Experiment gives SbAsO3 (P21/c) a volume of 16.22 Å³/atom (diffraction). With r²SCAN, we obtain for monoclinic SbAsO₃ (P2₁/c) an atomic volume of 18.1 Å³/atom.
Calculations on monoclinic Mn₃O₄(OH)₂ (Cm) with r2SCAN+U yield an atomic volume of 8.7 Å³/atom.
With r2SCAN+U, we obtain for Fe2O(AsO4) (C2/c) a largest local moment of 3.95 Bohr magnetons and a magnetic polarization J of 0.00 T.
Calculations on ScPdCuAu (P4/nmm) with r²SCAN yield an atomic volume of 16.1 Å³/atom.
With r2SCAN+rVV10, we obtain for rhombohedral NaAgPb₂F₆ (R3) an E_form of -2.35 eV/atom.
With r²SCAN, we obtain for UV2N2 (R-3m) a largest local moment of 1.09 Bohr magnetons, a magnetic polarization J of 0.24 T, a spin polarization ratio at the Fermi energy (absolute value) of 20 % and a ferromagnetic stabilization energy relative to the lowest competing magnetic order of -6 meV per magnetic atom.
With r²SCAN, we obtain for tetragonal KCuZnAs₄ (I4̄m2) an atomic volume of 23.7 Å³/atom.
With r2SCAN+U+rVV10, we obtain for hexagonal MnNbBr₄ (P6₃mc) a net magnetization of 0.00 μB/atom.
Calculations on orthorhombic FeCoSi (Imm2) with r²SCAN yield a net magnetization of 1.00 μB/atom.
With r²SCAN, we obtain for InF (P4/nmm) an E_form of -1.86 eV/atom.
With HSE, we obtain for InAl3As4 (I-42m) a calculated smallest direct gap of 2.16 eV.
With r2SCAN+U, we obtain for tetragonal CoTe₂O₅ (P4̄2₁m) an E_form of -1.09 eV/atom.